DFT results

Task: estimate the r²SCAN0 result for BeSiO₃ (Ama2, orthorhombic).
Answer: theoretical band gap 8.1 eV

Q: What does HSE06 give for ordered AsSe₀.₅S₀.₅ (C2/c, monoclinic)?
A: The theoretical band gap is 2.2 eV.

Q: What does HSE06 give for Rb₂SiI₆ (P6₃mc, hexagonal)?
A: The theoretical band gap is 1.1 eV.

Q: What does PBE0 give for RbF₂ (I4/mmm, tetragonal)?
A: The theoretical band gap is 5.3 eV.

Q: What does r2SCAN give for MgZrF6 (R-3)?
A: The theoretical band gap is 7.7 eV.

Q: What does HSE06 give for ThY₂CaO₆ (P3̄m1, trigonal)?
A: The theoretical band gap is 5.9 eV.

Task: estimate the r2SCAN result for MnPd4Cu3 (Im-3m).
Answer: theoretical band gap 0.0 eV

Q: What does PBE give for VCr4ReAs2 (P-4m2)?
A: The theoretical band gap is 0.0 eV.

Task: estimate the r²SCAN+U result for brownmillerite Co₂Sr₂O₅ (Pnma, orthorhombic).
Answer: theoretical band gap 1.4 eV

Q: What does HSE06 give for Be₂LiBO₄ (I4̄2m, tetragonal)?
A: The theoretical band gap is 8.6 eV.

Q: What does PBE give for Li8SiAs (R-3m)?
A: The theoretical band gap is 0.0 eV.

Task: estimate the r²SCAN+U result for NbNi₂Li₃O₆ (C2/m, monoclinic).
Answer: theoretical band gap 3.7 eV

Q: What does r²SCAN+U+rVV10 give for PdCoK₂Cl₆ (P2₁/c, monoclinic)?
A: The theoretical band gap is 1.0 eV.

Task: estimate the HSE06 result for GaBaKTe₅ (I4, tetragonal).
Answer: theoretical band gap 1.0 eV

Task: estimate the r2SCAN result for SbB₃S₆ (P1̄, triclinic).
Answer: theoretical band gap 2.8 eV

Task: estimate the DD-r²SCANH with spin-orbit coupling result for Cs2NaBiBr6 (Fm-3m).
Answer: theoretical band gap 4.3 eV

Q: What does HSE06 give for GaCuSiSe₄ (I4̄, tetragonal)?
A: The theoretical band gap is 2.6 eV.

Q: What does HSE06 give for Fe₃Rb₄Cl₁₂ (I4/mmm, tetragonal)?
A: The theoretical band gap is 1.9 eV.

Q: What does r2SCAN give for Ba2CaHgO4 (P4/mmm)?
A: The theoretical band gap is 1.1 eV.

Task: estimate the PBE result for SrKH₃ (P4/nmm, tetragonal).
Answer: theoretical band gap 3.0 eV

Task: estimate the an optimally tuned hybrid result for Li₃P₇ (P6₃, hexagonal).
Answer: theoretical band gap 3.8 eV

Task: estimate the DD-r²SCANH with spin-orbit coupling result for YOI (P4/nmm, tetragonal).
Answer: theoretical band gap 5.0 eV

Q: What does r2SCAN give for skutterudite RhSb₃?
A: The theoretical band gap is 0.0 eV.

Task: estimate the HSE06 result for LiP (P2₁/c, monoclinic).
Answer: theoretical band gap 1.5 eV

In experiments on BeO (wurtzite, P63mc), the band gap is 10.6 eV.
Task: estimate the HSE06 result for β-BeO.
Answer: theoretical band gap 9.2 eV

Task: estimate the PBE result for Sn₅Li₂ (P4/mbm, tetragonal).
Answer: theoretical band gap 0.0 eV

Task: estimate the HSE06 result for Li5MgSnBi (R3m).
Answer: theoretical band gap 0.2 eV

Task: estimate the r²SCAN+D4 result for ZrCl₂ (P2/m, monoclinic).
Answer: theoretical band gap 0.0 eV

Task: estimate the r²SCAN+rVV10 result for benitoite-type TlGe₃TaO₉.
Answer: theoretical band gap 4.3 eV

Q: What does r2SCAN give for ZrAg₃F₁₀ (P3̄m1, trigonal)?
A: The theoretical band gap is 0.2 eV.

Q: What does r2SCAN give for HfRa₂O₄ (I4/mmm, tetragonal)?
A: The theoretical band gap is 3.8 eV.

Task: estimate the r2SCAN result for CdKAs (P6̄m2, hexagonal).
Answer: theoretical band gap 0.1 eV